Calculated properties

* YRuPd (space group Imma): GGA-PBEsol electronic DOS in a window of about ±0.2 eV centered on the Fermi energy 0.718 states/eV per atom
* copper(I) dicyanamide (space group Cmcm, orthorhombic), sheared by +3.6% between the [001] and [100] axes: rev-vdW-DF2 median energy of optical excitations 5.019 eV, strain energy 0.015 meV/atom, shearing stress 0.011 GPa
* indium selenide bromide (space group P63mc, hexagonal): GW (G0W0@LDA) calculated bandgap energy 2.45 eV
* Cs2F6LiRh (space group P-3m1, trigonal): PBEsol+DMFT largest screened d-shell local moment in the paramagnetic phase 0.000 Bohr magnetons, largest instantaneous d-electron local moment 0.807 Bohr magnetons
* Ru3Si3WZr2 (space group Amm2, orthorhombic), +3% (001) biaxial strain: r²SCAN electronic DOS in a window of about ±0.2 eV centered on the Fermi energy 0.589 states/eV per atom, strain energy 27.84 meV/atom, average in-plane stress (tensile positive) 9.105 GPa
* IrAuS4 (space group P2/m), +0.75% biaxial strain in the (001) plane: TASK CBM effective mass 0.50 mₑ
* BiO6Sr2Zr (space group P21/c, monoclinic): GGA-PBEsol length of lattice vector a 5.847 Å, b 5.982 Å, c-axis length 10.17 Å, mass per unit volume 6.514 g/cm³, average nearest-neighbor distance 2.185 Å, conventional-cell β 125.0 °
* Cd2Ga2Sn3 (space group C2/c, monoclinic), P-1-type order, 75% pairs of dissimilar atoms: HSE electronic DOS in a window of about ±0.4 eV centered on the Fermi energy 0.388 states/eV per atom
* Ge2SeTe (space group Cm, monoclinic): mBJ (remark: doubtful) hole conductivity effective mass (directional harmonic mean) 0.217 mₑ
* Hf2S8TaV (space group P3m1, trigonal), keeping the Hf2TaZrS8 lattice: PBEsol+DMFT largest screened d-shell local moment in the paramagnetic phase 1.282 Bohr magnetons, largest instantaneous d-electron local moment 2.037 Bohr magnetons, effective mass enhancement 2.055
* Au (space group Fm-3m), +1.5% biaxial strain in the (111) plane, other dimensions held: r²SCAN imaginary part of the refractive index at 193 nm 1.340
* MgNi2Zr (space group P42/mmc, tetragonal): HSE (remark: doubtful: it includes the strain energy of another functional's geometry) formation energy per atom -0.27 eV atom⁻¹
* Hg3S4Te2Zn3 (space group P3m1, trigonal): GGA-PBEsol cell volume per atom 25.0 Å3/atom
* N4Ti3V8Zr (space group I4mm, tetragonal): GGA-PBEsol electronic DOS in a window of about ±0.4 eV centered on the Fermi energy 0.811 states/eV per atom
* Ca3TaO6 (space group C2/m), +1.5% biaxial strain in the (100) plane: r²SCAN length of lattice vector a 9.886 Å, b 5.911 Å, c-axis length 5.795 Å, mass per unit volume 4.746 g/cm³, average nearest-neighbor distance 2.094 Å, distance from calcium to the closest atom in its first coordination shell 2.318 Å
* hcp lutetium, uniaxial strain ∥ [11-20]: +1.5%: vdW-DF2 min. optical phonon freq. at Γ (imag. as negative) 68.25 cm-1
* K2NiF4-type barium orthostannate, P = 3 GPa: WC calculated bandgap energy 2.96 eV
* InSSc2 (space group R-3m, rhombohedral), uniaxial strain ∥ [1-100]: -1.5%: GGA-PBEsol electronic DOS in a window of about ±0.2 eV centered on the Fermi energy 0.495 states/eV per atom, average electron speed at the Fermi level 4.047 10⁵ m/s, strain energy 1.370 meV/atom, uniaxial stress (tension positive) -1.509 GPa
* beta-Cl3NY2 (space group C2/m, monoclinic), uniaxial strain ∥ [010]: +1.2%: PET-OMAD-S (machine-learned potential) cell volume per atom 22.2 Å3/atom; vs experiment: unstrained Cl3NY2 (C2/m): volume = 21.86 Å³/atom (diffraction)
* AuFe4Ti5 (space group P4/mmm, tetragonal): GGA-PBEsol cell volume per atom 13.2 Å3/atom
* PbS (space group Cmcm), at 4 GPa: HSE (remark: doubtful) imaginary part of the refractive index at 589 nm 0.381
* Ca3Ir2Sr2 (space group C2/m, monoclinic): mBEEF calculated bandgap energy 0.00 eV
* AgMoNb2Ru4 (space group P4/mmm, tetragonal), -1% (001) biaxial strain: r²SCAN cell volume per atom 15.3 Å3/atom
* Sc3Au2In (space group P4/mmm): revTPSS electronic DOS in a window of about ±0.2 eV centered on the Fermi energy 0.769 states/eV per atom